First-principles data

AsKTe$_{2}$ (R3m) by PET-OMAD-S (machine-learned potential) (remark: without LO-TO splitting) => highest Γ-point phonon frequency 178 cm-1
β-Si3N4 (P63/m), at 3 GPa by r2SCAN meta-GGA (remark: without LO-TO splitting) => highest Γ-point phonon frequency 1083 cm-1; vs experimental value: Si3N4 (beta, P63/m) at ambient pressure: highest zone-centre phonon 1045 cm⁻¹ (ceramic, 300 K, micro-Raman)
CaCd$_{2}$Cs$_{2}$Te$_{4}$ (C2/m) by r2SCAN meta-GGA (remark: without LO-TO splitting) => highest Γ-point phonon frequency 188 cm-1
InAl2NAs2 (I-4m2) by SevenNet-0 (machine-learned potential) (remark: without LO-TO splitting) => highest Γ-point phonon frequency 454 cm-1
BP (boron phosphide) (P-6m2), -2% uniaxial strain along [1-100] by GFN1-xTB (tight binding) (remark: without LO-TO splitting) => highest Γ-point phonon frequency 958 cm-1; vs experimental value: unstrained BP (zinc blende, F-43m): highest zone-centre phonon 794 cm⁻¹ (300 K, Raman scattering)
Ca$_{2}$MgZn$_{3}$ (R-3m) by HSE06 hybrid DFT (remark: without LO-TO splitting) => highest Γ-point phonon frequency 248 cm-1
Al$_{2}$WZn (I-4m2), at 5 GPa by r2SCAN meta-GGA (remark: without LO-TO splitting) => highest Γ-point phonon frequency 384 cm-1
Co$_{2}$MgMn (P4/mmm), -0.75% biaxial strain in the (001) plane by PET-OMat-S (machine-learned potential) (remark: without LO-TO splitting) => highest Γ-point phonon frequency 303 cm-1
Au$_{4}$H$_{4}$S$_{3}$Se (Cm), -2.4% biaxial strain in the (100) plane, other dimensions held by r2SCAN+D3(BJ) (remark: without LO-TO splitting) => highest Γ-point phonon frequency 2474 cm-1
Cr$_{3}$MnSn$_{2}$ (P4mm) by HSE03 (remark: without LO-TO splitting) => highest Γ-point phonon frequency 367 cm-1
ScZrRhCu (F-43m), +1.5% biaxial strain in the (001) plane by HSE06 hybrid DFT (remark: without LO-TO splitting) => highest Γ-point phonon frequency 243 cm-1
Mo3Nb (Cmcm) by DFT (PBEsol) (remark: without LO-TO splitting) => highest Γ-point phonon frequency 270 cm-1
S$_{5}$Se$_{5}$Sn$_{2}$Ti$_{3}$ (P3m1) by rVV10 (remark: without LO-TO splitting) => highest Γ-point phonon frequency 327 cm-1
In$_{2}$Ni$_{2}$Te (P-6m2) by r2SCAN meta-GGA (remark: without LO-TO splitting) => highest Γ-point phonon frequency 286 cm-1
InLuMg$_{2}$Y$_{2}$ (P-3m1), +0.75% biaxial strain in the (0001) plane by DFT (PBEsol) (remark: without LO-TO splitting) => highest Γ-point phonon frequency 240 cm-1
B$_{3}$GaO$_{12}$Sc$_{4}$ (P-1) by DFT (PBEsol) (remark: without LO-TO splitting) => highest Γ-point phonon frequency 1917 cm-1
VPd (Pmma) by HSE12 (remark: without LO-TO splitting) => highest Γ-point phonon frequency 229 cm-1
Cl$_{2}$I$_{4}$K$_{2}$Sn (C2/m) by rev-vdW-DF2 (remark: without LO-TO splitting) => highest Γ-point phonon frequency 238 cm-1
Cd$_{2}$Hg$_{2}$S$_{5}$Zn (R3m) by PET-OMat-S (machine-learned potential) (remark: without LO-TO splitting) => highest Γ-point phonon frequency 300 cm-1
FeSi-type ruthenium monosilicide (P2$_{1}$3) by GAM (remark: without LO-TO splitting) => highest Γ-point phonon frequency 475 cm-1
A15 IrTi$_{3}$ (Pm-3n) by HSE12s (remark: without LO-TO splitting) => highest Γ-point phonon frequency 333 cm-1
La$_{2}$S$_{3}$ (lanthanum(III) sulfide) (Fddd) by DFT (PBEsol) (remark: without LO-TO splitting) => highest Γ-point phonon frequency 286 cm-1
CHfNZr (Pmma) by DFT (PBEsol) (remark: without LO-TO splitting) => highest Γ-point phonon frequency 660 cm-1
Ge$_{2}$HfO$_{8}$Zr (I-4m2), -3% biaxial strain in the (100) plane by DFT (PBEsol) (remark: without LO-TO splitting) => highest Γ-point phonon frequency 962 cm-1